Simulation summary

1. ordered BeBr0.5Cl1.5 in Cm: PET-OMAD-S+D3(BJ) (machine-learned potential) volume per atom 22 Å^3/atom
2. La4N3HF2 in Pm: PBEsol volume per atom 17 Å^3/atom
3. ordered Si0.75Ge0.25 in P-4m2: PBE volume per atom 21 Å^3/atom
4. MgCd2ZnO4 in Pmmm: r²SCAN volume per atom 12 Å^3/atom
5. Zn3CdCl6Br2 in P3m1: PET-MAD-S 1.6+D3(BJ) (machine-learned potential) volume per atom 23 Å^3/atom
6. lithium fluoride in Fm-3m: PBEsol volume per atom 8 Å^3/atom; vs experiment: volume 8.17 Å³/atom (diffraction)
7. LaAlSe3 in R3c: PBE volume per atom 32 Å^3/atom
8. Ag2AlF5 in P4/mmm: PBE volume per atom 15 Å^3/atom
9. ordered In0.75Ga0.25Se in Pm: MACE-MPA-0+D3(BJ) (machine-learned potential) volume per atom 29 Å^3/atom
10. Hf3TiCN3 in P4mm: PBE volume per atom 11 Å^3/atom
11. diamond-cubic germanium in Fd-3m: PBEsol volume per atom 23 Å^3/atom; vs experiment: volume 22.63 Å³/atom (diffraction)
12. Na2Sb2Te3Se in Pm: PBEsol volume per atom 29 Å^3/atom
13. MgZn3Si4N8 in P1: PET-OMAD-S (machine-learned potential) volume per atom 10 Å^3/atom
14. Nb2AsP in Imm2: PBE volume per atom 17 Å^3/atom
15. Mo2Pt4NiSi5 in Pm: SevenNet-l3i5 (machine-learned potential) volume per atom 15 Å^3/atom
16. La2SO6 in C2/c: PBE volume per atom 14 Å^3/atom